Simulation summary

Crystal & Symmetry & System & Method & Remark & Result & measured \\
\hline
ordered Hf₀.₅Zr₀.₅S₂ & P3̄m1, #164 & - & HSE06 & - & calculated band gap 1.49 eV & - \\
CsSr₄ & R3̄m, #166 & - & PET-OMAD-S (machine-learned potential) & - & shear modulus (Hill average) 4.69 GPa; Young's modulus (Hill average) 11.91 GPa; elastic constant C11 17.66 GPa; elastic constant C12 5.73 GPa; elastic constant C13 2.50 GPa; elastic constant C33 20.77 GPa & - \\
zirconium germanate & Cmmm, #65 & - & LDA & - & volume 10.9 Å³/atom & ZrGeO4 (I41/a): volume 10.41 Å³/atom (diffraction) \\
AlCo₈Mo₂Ti & P3m1, #156 & - & PBEsol & - & volume 11.7 Å³/atom & - \\
AgCuNi₄Sn₂ & R3̄m, #166 & under uniaxial strain of +2.25% in the [0001] direction & AM05 & - & density of states within about 0.2 eV of the Fermi level 0.524 states/eV per atom & - \\
cobalt chloride & - & two-dimensional crystal, in-plane uniaxial ε = +0.5%, ⊥ shortest lattice translation & PBE & - & net moment 1.00 μB/atom & - \\
alpha-LiAlO2 & R-3m & - & PBEsol+D3 & - & calculated band gap 6.47 eV & - \\
Cu₉Pt₂Ti & P4/mmm, #123 & - & MACE-MPA-0 (machine-learned potential) & - & shear modulus (Hill average) 47.62 GPa; Young's modulus (Hill average) 128.6 GPa; elastic constant C11 184.1 GPa; elastic constant C12 120.2 GPa; elastic constant C13 132.2 GPa; elastic constant C33 155.5 GPa & - \\
C₄Ta₃V & P2₁/m, #11 & under biaxial strain of +1% in the (001) plane & PBEsol & - & density of states within about 0.4 eV of the Fermi level 0.387 states/eV per atom; energy relative to the unstrained cell 4.066 meV/atom; mean in-plane stress, positive in tension 6.215 GPa & - \\
B1 strontium sulfide & - & - & PET-MAD-S 1.6+D3(BJ) (machine-learned potential) & - & bulk modulus 55 GPa & bulk modulus 58 GPa (powder) \\
B₂NP & P3̄m1, #164 & - & GFN1-xTB (tight binding) & - & volume 10.3 Å³/atom & - \\
Cd₂MoO₇Si & Cm, #8 & - & PBEsol & doubtful & mean electron mass 3.72 m_e & - \\
SnTe₆TiW & Cm, #8 & - & PBE & - & energy of formation -0.24 eV/atom & - \\
pyrite-type magnesium ditelluride & Pa3̄, #205 & under biaxial strain of -0.75% in the (111) plane & revPBE & - & calculated band gap 1.12 eV & - \\
Mo₂NbSe₈W & Pmm2, #25 & - & GFN1-xTB (tight binding) & - & volume 18.9 Å³/atom & - \\
rutile niobium dioxide & - & - & r2SCAN & - & volume 11.8 Å³/atom & NbO2 (I41/a): volume 11.68 Å³/atom (diffraction) \\
Cu & Fm-3m & - & PBE & - & volume 12.0 Å³/atom & volume 11.81 Å³/atom (diffraction) \\
F₆NaTlZn₂ & Pmm2, #25 & P = 7.5 GPa & HSE06@PBE & - & calculated smallest direct gap 5.599 eV & - \\
RhCo3Si4 & R3 & - & PBE & doubtful & elastic constant C44 99.33 GPa; Poisson's ratio (Hill average) 0.297; longitudinal speed of sound in a polycrystal 7.033 km/s; transverse speed of sound in a polycrystal 3.776 km/s; elastic Debye temperature 556.0 K & - \\
Cd₃Cu₃P₄ & P4̄2m, #111 & - & PBE & - & volume 19.8 Å³/atom & - \\
high cristobalite (silica) & - & +2.4% uniaxial deformation along [111], cell otherwise fixed & PBEsol & - & mean distance to the nearest neighbour 1.622 Å; shortest distance from Si to its first shell of neighbours 1.620 Å; longest distance from Si to its first shell of neighbours 1.632 Å & - \\
Mo₂S₃Se₅Ti₂ & P3m1, #156 & - & HSE06 & - & calculated band gap 0.00 eV & - \\
AlInN₆Sc₄ & C2, #5 & - & r2SCAN & - & energy of formation -1.61 eV/atom & - \\
ordered Hf₀.₅Zr₀.₅Se₂ & P4̄m2, #115 & - & PBEsol & - & density 7.025 g/cm³; mean distance to the nearest neighbour 2.661 Å; lattice constant a 4.572 Å; lattice constant c 6.622 Å; mean distance from the Zr site to its 4 nearest neighbours 2.664 Å & - \\
As₄B₂Ba₃ & P2₁2₁2₁, #19 & P = 2 GPa & PBEsol & - & volume 28.3 Å³/atom & - \\
AsLi₆O₈Sb & P2, #3 & - & PBEsol & doubtful & hole mass (harmonic mean over directions) 2.801 m_e & - \\
AlIn₂N₅Sc₂ & C2/m, #12 & under uniaxial strain of +0.75% in the [010] direction & CHGNet 0.3.0 (machine-learned potential) & - & volume 11.6 Å³/atom & - \\
AsCoCsO₄ & Pna2₁, #33 & - & PBE+U & - & net moment 0.00 μB/atom & - \\
ordered Ta₀.₅Nb₀.₅P & Pmm2, #25 & under biaxial strain of -1% in the (001) plane & PBEsol & - & volume 15.4 Å³/atom & - \\
O₂SSmTi & P4/mmm, #123 & lattice fixed to that of LaTiO₂S & PBE & - & net moment 1.14 μB/atom & - \\
CSe₆Sn₂ & C222, #21 & - & PBEsol & - & longest distance from Se to its first shell of neighbours 2.563 Å & - \\
CGeSiSn & Pmm2, #25 & - & PBE & - & volume 19.1 Å³/atom & - \\